First-principles data

RbK5As2 (space group P3m1), neutral Cu interstitial defect (Cu_i), 24 atoms per supercell, pure elements as reference; OFR2 (remark: doubtful: it includes the strain energy of another functional's geometry); ΔE_f 1.46 eV
FeNi5B6 (space group Amm2), neutral B vacancy (site 2 of 4), 36-atom cell; r²SCAN+rVV10; N(E) within ~0.4 eV of E_F 0.331 states/eV per atom; electron spin polarization in an energy window around E_F -7.93 %; total spin moment per cell 5.092 μB; maximum spin magnetic moment on a single atom 1.678 μB
Y3NiCu2Al3 (10-10) (space group P-62m), 12.0 Å slab; HSE06 hybrid DFT; calculated E_gap 0.00 eV
CoPtNiSi3 (11-20) (space group R3m), 3.7 Å slab; optB88-vdW; calculated E_gap 0.00 eV
Hf3NbCN2 (1 0 0) (space group Imm2), 11.1 Å slab; optB88-vdW; work function φ 3.48 eV
rhombohedral lithium niobate (space group R3c), Zn at the Nb position (Zn_Nb), site fraction 1/8; B3PW91 (remark: doubtful); calculated largest gap near E_F 2.320 eV [experiment: undoped LiNbO3 (ferroelectric, congruent, R3c): optical gap = 3.94 eV (UV-VIS absorption)]
Co2Al5 (space group P6_3/mmc), Sn at the Co position (Sn_Co) (12-fold site), site fraction 1/8; AM05 (remark: doubtful: it includes the strain energy of another functional's geometry); substitutional energy 4.11 eV
Y7CoIrTe2 (space group Cm); DFT-LDA (remark: doubtful: it includes the strain energy of another functional's geometry); formation energy referenced to the Imm2 phases of Y7Co2Te2 and Y7Ir2Te2 2.437 meV per atom